formula & symmetry & system & lab value & method & remark & result \\
\hline
K2TeO2F4 & I4/m & - & - & SevenNet-l3i5 (machine-learned potential) & - & shear modulus (VRH average) 7.12 GPa; polycrystalline Young's modulus (Hill) 17.95 GPa; single-crystal elastic constant C11 17.79 GPa; single-crystal elastic constant C12 7.57 GPa; single-crystal elastic constant C13 9.26 GPa; single-crystal elastic constant C33 28.66 GPa \\
HfCoNiSi2 & Cccm & +1.2% biaxial strain in the (001) plane & - & DFT-r2SCAN & - & V/N 13.4 A^3/atom \\
D019 Fe3Ga & P63/mmc & +1% uniaxial strain along [0001] & - & DFT-r2SCAN & - & net magnetic moment μ 1.80 Bohr magnetons per atom \\
VNi5 & F-43m & - & - & SevenNet-l3i5 (machine-learned potential) & without LO-TO splitting & maximum zone-center phonon frequency (no LO-TO splitting) 422 cm-1 \\
MoCo3Si4 & R3 & biaxial ε_∥ = +3%, (10-10) plane & - & DFT-PBEsol & - & V/N 12.1 A^3/atom \\
MoCo3 & I4/mmm & - & MoCo3 (P63/mmc): volume = 11.69 Å³/atom (diffraction) & SevenNet-0 (machine-learned potential) & - & V/N 11.7 A^3/atom \\
Ni3Sn & Pmmn & - & - & DFT-r2SCAN & - & lattice constant a 4.229 Å; b lattice parameter 5.287 Å; lattice parameter c 4.496 Å; density ρ 9.739 g cm⁻³; average nearest-neighbour interatomic distance 2.533 Å \\
Sr2WTiO6 & C2/m & - & - & DFT-PBEsol & - & lattice constant a 9.625 Å; b lattice parameter 5.557 Å; lattice parameter c 5.558 Å; density ρ 6.881 g cm⁻³; average nearest-neighbour interatomic distance 2.119 Å; β (conventional cell) 125.3 ° \\
ilmenite-type CdSnO3 & - & - & a = 5.453, c = 14.96 Å (ilmenite, 298 K); CdSnO3 (perovskite type, Pnma): density = 7.615 g/cm³ (X-ray cell volume) & DFT-r2SCAN & - & density ρ 7.070 g cm⁻³; average nearest-neighbour interatomic distance 2.092 Å; lattice constant a 5.490 Å; lattice parameter c 15.07 Å; average nearest-neighbor distance at the 6-coordinate Cd site 2.353 Å \\
Ga3SbN2As2 & Pm & - & - & rSCAN & doubtful: it includes the strain energy of another functional's geometry & formation energy -0.13 eV/atom \\
Cs2MnF4 & I4/mmm & - & - & HISS & not the ground state & computed energy gap 5.49 eV \\
W2RuCu & P4/mmm & - & - & SCAN & - & V/N 14.0 A^3/atom \\
Cr4Ga & I4/m & - & - & PET-OMat-S (machine-learned potential) & - & shear modulus (VRH average) 96.42 GPa; polycrystalline Young's modulus (Hill) 248.6 GPa; single-crystal elastic constant C11 314.2 GPa; single-crystal elastic constant C12 129.5 GPa; single-crystal elastic constant C13 138.8 GPa; single-crystal elastic constant C33 324.3 GPa \\
Ba2MnZnO2SeS & P3m1 & keeping the Sr2MnZnO2SeS lattice & - & DFT-r2SCAN & - & largest atomic spin magnetic moment 4.317 Bohr magnetons \\
Zr2WTi2C5 & R-3m & at p = 8 GPa & - & DFT-HSE06 & - & computed energy gap 0.00 eV \\
CuSiS2Se & C2/m & biaxial ε_∥ = +1.2%, (001) plane & - & PBEsol+DMFT & - & maximum PM-phase persistent d-shell moment 0.083 Bohr magnetons; largest instantaneous d-electron local moment 0.460 Bohr magnetons; m*/m_band 1.051 \\
WV2C & Cmcm & ε_[100] = +2%, uniaxial & - & DFT-r2SCAN & - & DOS near E_F (about ±0.2 eV) 0.450 states/eV per atom; strain energy 4.744 meV per atom; stress along the uniaxial loading direction (positive for tension) 6.911 GPa \\
Pt3CoCu6Al2 & Cm & - & - & optPBE-vdW & - & DOS near E_F (about ±0.4 eV) 0.497 states/eV per atom; spin polarization near the Fermi level -40.75 %; largest atomic spin magnetic moment 1.475 Bohr magnetons \\
Cu3As2O8 & P-1 & - & - & DFT-HSE06 & not the ground state & computed energy gap 3.34 eV \\
Ca2LaInSi & I4mm & - & - & M06-SX & - & DOS near E_F (about ±0.2 eV) 0.572 states/eV per atom \\
La6C2InSb & Fm-3m & - & - & MACE-MPA-0 (machine-learned potential) & without LO-TO splitting & maximum zone-center phonon frequency (no LO-TO splitting) 290 cm-1 \\
HfAuAg & I4mm & - & - & DFT-r2SCAN & - & V/N 18.2 A^3/atom \\
Be3HgS4 & P-43m & - & - & SevenNet-0 (machine-learned potential) & - & polycrystalline longitudinal elastic wave velocity v_l 5.080 km s⁻¹; v_t (polycrystal) 2.554 km s⁻¹; θ_D from the mean sound velocity 328.9 K \\
Y6CoBiSb & P-6 & +1% biaxial strain in the (10-10) plane & - & PBEsol+DMFT & - & computed energy gap 0.00 eV \\
VZnGa & P63/mmc & at p = 1.5 GPa & - & DFT-PBEsol & - & (V − V_0)/V_0 -1.058 % \\
MnAu9Pt2 & P4/mmm & - & - & DFT (LDA) & doubtful: it includes the strain energy of another functional's geometry & formation energy 0.06 eV/atom \\
Cu3AlS4 & I-42m & - & - & DFT-r2SCAN & - & formation energy -0.64 eV/atom \\
Ca2PdAu3In2 & P3m1 & +1% biaxial strain in the (0001) plane & - & MACE-MPA-0 (machine-learned potential) & - & V/N 22.8 A^3/atom \\
Ti3Al & P63/mmc & -1% biaxial strain in the (11-20) plane & unstrained Ti3Al (P63/mmc): volume = 16.72 Å³/atom (300 K, diffraction) & DFT-r2SCAN & - & V/N 16.4 A^3/atom \\
In5P2Sb3 & Immm & - & - & DFT-r2SCAN & - & formation energy -0.03 eV/atom \\
CrMo3 & Fm-3m & at p = 5 GPa & - & DFT-r2SCAN & - & lattice constant a 6.126 Å; density ρ 9.819 g cm⁻³; average nearest-neighbour interatomic distance 2.653 Å; average nearest-neighbor distance at the 8-coordinate Cr site 2.653 Å \\
Y3Au2Al7 & R-3m & - & - & DFT-HSE06 & doubtful: it includes the strain energy of another functional's geometry & formation energy -0.67 eV/atom \\